DFT results

Within BEEF-vdW, MgSiN2 in Cm is found to have a calculated smallest direct gap of 2.705 eV. As measured, MgSiN2 (Pna21) has a smallest direct gap of 6.35 eV (film, optical transmittance). ordered Sn0.375Si0.625 in R3m was studied in r2SCAN, where its lattice constant a equals 4.152 Å, its lattice constant c equals 40.79 Å, its density equals 4.061 g/cm³, its mean distance to the nearest neighbour equals 2.504 Å, its shortest distance from Sn to its first shell of neighbours equals 2.566 Å and its longest distance from Sn to its first shell of neighbours equals 2.612 Å. Within BLYP, the magnesium tin telluride MgSnTe2 in R-3m (at 2 GPa) is found to have a density of states within about 0.2 eV of the Fermi level of 0.025 states/eV per atom. Within PBEsol, the Ca-Pd-Li compound Ca2Pd2Li in Immm is found to have a lowest optical phonon at the zone centre (negative if imaginary) of 97.56 cm⁻¹, an electron-phonon coupling constant λ of 0.140 and an electrons' mean free path at 300 K of 24.43 nm. SnPb2S2Te in P-3m1 (at 4 GPa) was studied in MACE-MPA-0 (machine-learned potential), where its volume equals 27 Å³ per atom. the indium copper antimonide InCuSb in F-43m was studied in rSCAN, where its volume equals 22 Å³ per atom. Within HSEsol, the beryllium cadmium zinc telluride Be2CdZn2Te5 in I-4m2 is found to have a calculated band gap of 2.3 eV. the Ti-Nb-Pd compound TiNbPd2 in P4/mmm was studied in HSE06, where its density of states within about 0.2 eV of the Fermi level equals 0.866 states/eV per atom, its mean Fermi velocity equals 4.560 10⁵ m/s, its shear modulus (Hill average) equals 47.31 GPa, its Young's modulus (Hill average) equals 130.9 GPa, its elastic constant C11 equals 214.0 GPa and its elastic constant C12 equals 196.1 GPa. ordered ZnSe0.5Te0.5 in P-4m2 was studied in HSE06, where its calculated smallest direct gap equals 1.960 eV. When ZnSe0.5Te0.5 (alloy, F-43m) is measured, the band gap is 2.12 eV. Within r²SCAN+D4+SOC, AuCu2PSe4 in I-42m is found to have a formation energy of -0.1 eV per atom. Within PBEsol, MgLi2GeTe4 in I-4 (-1% biaxial strain in the (001) plane) is found to have a lowest optical phonon at the zone centre (negative if imaginary) of 34.50 cm⁻¹, a mean electronic relative permittivity of 7.166 and a long-wavelength refractive index (mean over directions) of 2.677. Within optB88-vdW, SrBaSbI in R3m is found to have a formation energy of -1.6 eV per atom.